InI, (001)-oriented film, about 12 Å thick, with Tl for the outermost In by PBE → electron affinity 3.43 eV
Fe2As (space group P4/nmm) by PBEsol → volume 12.3 Å³/atom [expt.: volume 13.10 Å³/atom (diffraction)]
cubic BP, Si atom occupying a P lattice site (Si_{P}), 1 in 27 by PBE (remark: doubtful: the moment doesn't fit the electron count, so bands are partly filled on this k-mesh) → calculated widest gap near the Fermi level 1.098 eV, calculated gap between filled and empty levels 0.000 eV [expt.: undoped BP (F-43m): band gap 2.1 eV]
ordered Sn0.5Si0.5O2 (space group P-421m), (100) facet, 6.8 Å film by PBE → mean distance to the nearest neighbour 1.756 Å, distance between the film's outermost nuclei 6.549 Å, shortest distance between two atoms 1.651 Å
Sc3AlN (space group Pm-3m), neutral vacancy on the N sublattice (V_{N}), 40-atom cell, from the pure elements by rVV10 (remark: doubtful: it includes the strain energy of another functional's geometry) → formation energy 4.93 eV
Al3As2Sb (space group P3m1), neutral vacancy on the Al sublattice (V_{Al}) (site 3 of 6), 48-atom cell by HSE06 → calculated gap between filled and empty levels 0.000 eV
PdAs2 (space group I4/mmm), sheet, 1 layer by PBE+D3(BJ) → formation energy 0.08 eV/atom
PdNi (space group R-3m), (10-10) surface, 3.8 Å film by PBEsol → work function 4.99 eV
3R-WS2 (space group R3m), sheet, 2 layers by LDA → electron effective mass 0.62 m_e
ScSbO4 (space group I-4), Cd atom occupying a Sc lattice site (Cd_{Sc}), 1 in 8 by PBE → net spin moment of the cell 1 μB, largest spin moment on one atom 0.198 μB
NbWMo2Se8 (space group P-6m2) by LDA → density of states within about 0.4 eV of the Fermi level 0.241 states/eV per atom
HfSnO4 (space group Cmmm), (100) surface, 13.4 Å film by HSE06@PBE → calculated band gap 3.25 eV
TiSnAs2Te2 (space group Imm2), (100) facet, 5.5 Å film by PET-OMAD-S (machine-learned potential) → surface energy 0.41 J/m2
TaNbN2 (space group Imm2), (100) surface, 8.7 Å film by PBE (remark: doubtful: it includes the strain energy of another functional's geometry) → surface energy 3.03 J/m2
MnNiP (space group Pnma), (010) facet, 5.2 Å film by PBE (remark: doubtful) → density of states within about 0.2 eV of the Fermi level 0.682 states/eV per atom
B2 PdCu by MACE-MPA-0 (machine-learned potential) → volume 13.8 Å³/atom [expt.: volume 13.34 Å³/atom (diffraction)]
NiAs-type NiTe (space group P63/mmc) by SevenNet-l3i5 (machine-learned potential) → volume 18.5 Å³/atom [expt.: volume 18.15 Å³/atom (diffraction)]
B3 ZnO, (110) facet, 6.4 Å film by PBEsol → surface energy 1.03 J/m2
SiC (space group P3m1), Bi substituting for Si (site 3 of 5), 1 in 20 by r²SCAN → lattice constant a 3.112 Å, lattice constant c 12.73 Å, mean distance from the doped site to its 4 nearest neighbours 2.152 Å, change in volume per atom 3.397 %
LaCuOSe (space group P4/nmm), (100) facet, 8.1 Å film by rVV10 → ionization potential 3.79 eV
rock-salt HfN (space group Fm-3m), S substituting for N, 1 in 16 by PBE → substitution energy 2.81 eV
ordered Au2PbAsP0.5Sb0.5 (space group Cm) by PBEsol → density 10.17 g/cm³, mean distance to the nearest neighbour 2.485 Å, lattice constant a 11.77 Å, lattice constant b 3.484 Å, lattice constant c 12.00 Å, β of the conventional cell 92.72 °
CsMn2P2 (space group I4/mmm), neutral vacancy on the Mn sublattice (V_{Mn}), 25-atom cell by PBEsol → mean outward shift of the defect site's first shell of neighbours -0.134 Å, largest shift of a host atom 0.189 Å
rutile SnO2 (space group P42/mnm), Cl atom occupying an O lattice site (Cl_{O}), under -0.8% of biaxial strain in the (001) plane, 1 in 16 by PBEsol → substitution energy 3.98 eV
CoAgSb2 (space group P-3m1), (10-10) facet, 13.9 Å film by SevenNet-0 (machine-learned potential) → surface energy 0.55 J/m2
YCuCoP2 (space group I-4m2), (100) facet, 5.8 Å film by LDA → density of states within about 0.2 eV of the Fermi level 0.737 states/eV per atom
SnCN2H5Br3 (space group Amm2) by PBEsol+D3 → formation energy -0.74 eV/atom
ordered Cs0.5K0.5HF2 (space group I422) by PBEsol → volume 16.1 Å³/atom
MgZnSnO4 (space group Pmc21) by PBE → electron effective mass 0.25 m_e
CdZrCSe (space group P3m1), (11-20) facet, 4.0 Å film by PBE → calculated band gap 1.18 eV
Nb5Te4 (space group I4/m), (001) facet, 5.4 Å film by PET-OMat-S (machine-learned potential) → surface energy 0.96 J/m2
YLuCl6, two-dimensional crystal by PBEsol → calculated widest gap near the Fermi level 5.090 eV, calculated gap between filled and empty levels 5.090 eV